DFT results

compound, space group, system, functional, remark, result, lab value
ReSTe, "F-43m, #216", "(111) biaxial strain, ε∥ = +3%, ε⊥ = 0", r2SCAN, -, calculated bandgap 0.00 eV, -
CoLiNa2H6, "P-3m1, #164", -, PBEsol, without LO-TO splitting, highest-frequency Γ mode without LO–TO splitting 1822 cm-1, -
NaNCO, "R3m, #160", under biaxial strain of +2.4% in the (0001) plane, PBEsol, -, lowest optical phonon frequency at Γ (imaginary shown as negative) 108.7 cm-1; ε∞ (isotropic average) 2.171; directionally averaged long-wavelength refractive index 1.474; ne − no 0.262, "unstrained NaNCO (R3m): refractive index 1.39 (powder, at 589 nm, in the basal plane, grain immersion)"
Al4CuIr2, "R-3m, #166", under biaxial strain of +0.5% in the (0001) plane, PBEsol, -, calculated bandgap 0.00 eV, -
Sc2ZrTiCo4, P4/mmm, +3.6% biaxial strain in the (100) plane, r²SCAN+rVV10, doubtful, magnetization M 0.28 μB per atom, -
CuAgCo2, "P4mm, #99", -, HSEsol, "doubtful: the cells may be in different spin or electronic states, so their differences needn't come from the stated change", N(E) within ~0.4 eV of EF 0.394 states/eV per atom; spin polarization near EF -43.72 %; largest on-site spin moment 2.067 μ_B, -
C20H14N2, "P-1, #2", -, rVV10, doubtful: the cell isn't fully relaxed, conduction-band effective mass 3.03 mₑ, -
In3AgIr2Y3, "P-62m, #189", pressure: 2 GPa, r2SCAN, -, N(E) within ~0.2 eV of EF 0.597 states/eV per atom, -
Li2Au2La, "I4/mmm, #139", under biaxial strain of -0.8% in the (001) plane, HSE06, -, volume per atom 21.3 Å3/atom, -
Zn12Cr, "Im-3, #204", -, optB88-vdW, not the ground state, N(E) within ~0.4 eV of EF 0.418 states/eV per atom; spin polarization near EF 0.27 %; largest on-site spin moment 2.602 μ_B, -
PdCaSe2O6, "C2/c, #15", -, SevenNet-l3i5 (machine-learned potential), -, volume per atom 15.1 Å3/atom, -
Ba4O2TeSe, "Amm2, #38", -, r2SCAN, doubtful, hole effective mass (harmonic mean over directions) 0.618 mₑ, -
Al11Ti5, "P4mm, #99", [110] axis strained uniaxially by +1.2%, MACE-MPA-0 (machine-learned potential), -, "ΔE vs. the undeformed cell 1.455 meV atom⁻¹; σ (uniaxial, tension positive) 2.431 GPa", -
Ga8N7Sb, "I-42m, #121", -, PBEsol, -, N(E) within ~0.4 eV of EF 0.100 states/eV per atom, -
Mo2Se, "P-3m1, #164", using the Bi2Se cell parameters, HSE06, -, N(E) within ~0.2 eV of EF 0.657 states/eV per atom, -
Sn3In5, "P4/mmm, #123", -, PET-OMAD-S (machine-learned potential), doubtful: it relaxed to a cell whose proportions differ from the given one's by over 8%, VRH shear modulus G 5.86 GPa; Young's modulus (Voigt–Reuss–Hill average) 16.84 GPa; C11 59.23 GPa; C12 32.43 GPa; C13 43.93 GPa; C33 43.69 GPa, -
MoHgBa2O6, "I4/m, #87", -, CHGNet 0.3.0+D3(BJ) (machine-learned potential), without LO-TO splitting, highest-frequency Γ mode without LO–TO splitting 729 cm-1, -
strontium indate, "I4/mmm, #139", -, SCAN, -, conduction-band effective mass 0.26 mₑ, -
Cu4PtNi3, "P2/m, #10", -, PBEsol, -, volume per atom 11.5 Å3/atom, -
Nb2CrCN2, "I4/mmm, #139", -, PBEsol, -, N(E) within ~0.2 eV of EF 0.427 states/eV per atom; spin polarization near EF 10.13 %; VRH shear modulus G 137.6 GPa; Young's modulus (Voigt–Reuss–Hill average) 352.1 GPa; C11 529.3 GPa; C12 278.9 GPa, -
Hg4LaZn, Pmma, -, HSE06, -, N(E) within ~0.4 eV of EF 0.307 states/eV per atom, -
EuFCl, "P4/nmm, #129", [001] axis strained uniaxially by -1%, HSE06, -, calculated bandgap 2.63 eV, -
Mo2WS2Se2Te2, "P3m1, #156", -, r²SCAN+rVV10, -, formation enthalpy -0.62 eV per atom, -
PbHg2SSe2, Cmc21, -, mBEEF, -, conduction-band effective mass 2.02 mₑ, -
Hf4InC2Sb, P-6m2, -, SevenNet-l3i5 (machine-learned potential), -, volume per atom 17.8 Å3/atom, -
WB2, R-3m, -, rMS-RPBEl, -, formation enthalpy -0.31 eV per atom, -
Ni2ZrSnO6, R3, spins ferromagnetic, SCAN, -, magnetization M 0.40 μB per atom, -
Pb3ZnO4, "Amm2, #38", -, r2SCAN, -, conduction-band effective mass 0.48 mₑ, -
Cs2TiF2Br4, C2/m, -, r2SCAN, -, volume per atom 32.8 Å3/atom, -
PbGaRh2Y, "P4/nmm, #129", -, PBEsol, -, volume per atom 19.6 Å3/atom, -
Sn2SSe3, "Pmm2, #25", -, LDA, doubtful: it includes the strain energy of another functional's geometry, formation enthalpy -0.18 eV per atom, -
Ca3SrPo4, "Pm-3m, #221", -, r2SCAN, -, volume per atom 36.4 Å3/atom, -